SnHf2O6 (space group No. 21) | MACE-MPA-0 (machine-learned potential) | formation energy per atom: -2.77 eV atom⁻¹
NiVAs2 (space group No. 31) | PBEsol | mean atomic volume: 14.3 Å^3/atom
B-Ta2O5 (space group C2/c) | PET-OMat-S+D3(BJ) (machine-learned potential) | mean atomic volume: 12.1 Å^3/atom; vs lab value: Ta2O5 (Pmmm): volume 12.73 Å³/atom (diffraction)
LuAlZrO5 (space group No. 38), at 6 GPa | PBEsol | mean atomic volume: 12.6 Å^3/atom
CdMg3O4 (space group No. 156), +5.4% shear strain between [0001] and [11-20] | PBEsol+D3 | calculated lowest direct bandgap: 1.087 eV
Se (space group No. 221) | revPBE+D3(BJ) | mean atomic volume: 21.3 Å^3/atom; vs lab value: Se (P21/c): volume 28.47 Å³/atom (173 K, diffraction)
K2TaNbO6 (space group No. 6), -0.75% biaxial strain in the (001) plane | PBEsol | mean atomic volume: 12.6 Å^3/atom
MgCdSSe (space group No. 160) | revPBE | formation energy per atom: -0.84 eV atom⁻¹
HfPtSi (space group No. 62) | PBEsol | formation energy per atom: -1.18 eV atom⁻¹
SnPtSe4, sheet, on the lattice of SnPtS4 | PBEsol | mean NN distance: 2.513 angstrom | thickness between the outermost atoms: 3.147 angstrom | mean distance d_avg of the 3 nearest atoms from the Se site: 2.568 angstrom
Fe2CoNi (space group Pmmm) | PBEsol | magnetic moment per atom: 1.79 Bohr magnetons per atom
MgZn2O3 (space group No. 8), Cm order with 39% unlike pairs | PBEsol (remark: doubtful: it includes the strain energy of another functional's geometry) | formation energy per atom: -1.84 eV atom⁻¹